ScRh2Ni (space group P4/mmm), Ir substituting for Rh, 1 in 16 | HSE06 | N(E) within ~0.4 eV of EF: 0.701 states/eV per atom
MgHf4N5, (001) film, about 9 Å thick ({100} on the underlying cubic axes), with Ca for the outermost Mg | HSE06 (remark: doubtful: this k-mesh is coarse for a metal) | workfunction: 1.6 eV
MgAg2SiSSe3 (space group Cm), Au replacing Ag, substitution level 1/8 | DD-RSH-CAM | theoretical largest eigenvalue gap in the neighborhood of the Fermi level: 2.394 eV | theoretical E_LUMO − E_HOMO: 2.394 eV
Fe (space group Fm-3m) | HSE12s (remark: doubtful) | N(E) within ~0.4 eV of EF: 0.496 states/eV per atom
La2ScTiO6 (space group P21/c), (010) surface, 11.3 Å film | HSE06 | average nearest-neighbor distance ⟨dNN⟩: 2.085 Å | film thickness t from the outermost nuclear positions: 10.37 Å | shortest nearest-neighbor distance: 1.859 Å
W4Sn2Te7SSe4 (space group P1) | rev-vdW-DF2 | mean separation ⟨d⟩ between tellurium and its 3 closest neighbors: 2.868 Å
SnSb2Te4 (space group R-3m), Cd replacing Sn, substitution level 1/4 | rVV10 | substitution energy E_sub: 0.1 eV
Sr4IrO6 (space group R-3c) | LDA | maximum site-projected spin moment: 0.534 Bohr magnetons
Cd2HgSeTe2 (space group P3m1), Sb replacing Se (site 1 of 2), substitution level 1/6 | PBEsol | substitution energy E_sub: 1.9 eV
TlPdF3 (space group Pm-3m), neutral Tl antisite on the Pd site, periodic cell with 40 atoms | HISS (remark: doubtful: the cells may be in different spin or electronic states, so their differences needn't come from the stated change) | N(E) within ~0.4 eV of EF: 0.159 states/eV per atom
LaTiO3 (space group C2/m) | r2SCAN | shortest nearest-neighbor distance: 1.891 Å
Ba3Sr (space group C2/m), (100)-oriented surface, 15.3-Å-thick slab | PBEsol | surface formation energy: 0.4 J/m^2
Sc3RuGa3Ge2 (space group P31m) | r2SCAN+D3(BJ)-ATM | N(E) within ~0.4 eV of EF: 0.267 states/eV per atom
Ti4GeN2O (space group Amm2) | HSE06 | N(E) within ~0.4 eV of EF: 0.376 states/eV per atom
Rb4AuICl2 (space group P2/m), S replacing Cl (site 2 of 2), substitution level 1/8 | N12 | cell spin magnetic moment: 1.003 Bohr magnetons
InGa2Al2N5 (space group I4mm), (110)-oriented surface, 8.6-Å-thick slab | r2SCAN+SOC (remark: doubtful: it includes the strain energy of another functional's geometry) | surface formation energy: 0.8 J/m^2
rutile ruthenium(IV) oxide, (110)-oriented surface, 15.8-Å-thick slab | r2SCAN | N(E) within ~0.2 eV of EF: 0.565 states/eV per atom
AuAg14Zn (space group Amm2), neutral vacancy on the Ag sublattice (site 3 of 7), periodic cell with 32 atoms | r2SCAN | N(E) within ~0.4 eV of EF: 0.234 states/eV per atom
Co3Sn4 (space group R-3m), (0001)-oriented surface, 8.8-Å-thick slab | optPBE-vdW | N(E) within ~0.2 eV of EF: 0.760 states/eV per atom
HAlSO5 (space group C2/c), neutral H self-interstitial, 32-atom supercell, referenced to the pure elements | HSE06 (remark: doubtful: it includes the strain energy of another functional's geometry) | formation energy E_f: 5.2 eV
1T-niobium ditelluride | r2SCAN+D3(BJ) | a-axis length: 3.688 Å | lattice parameter c: 6.860 Å; vs observed: NbTe2 (P-3m1): a = 3.66 Å (nanostructure)
GaAl6P4As3 (space group R3m), neutral As vacancy (site 2 of 3), 42-atom cell | r2SCAN | theoretical largest eigenvalue gap in the neighborhood of the Fermi level: 0.699 eV | theoretical E_LUMO − E_HOMO: 0.000 eV
Hf3ZrBi2P2 (space group P3m1), (11-20)-oriented surface, 9.5-Å-thick slab | HSEsol | workfunction: 4.2 eV
Hf5Zr2N2 (space group C2/m), (010)-oriented surface, 6.6-Å-thick slab | PBEsol | surface formation energy: 1.8 J/m^2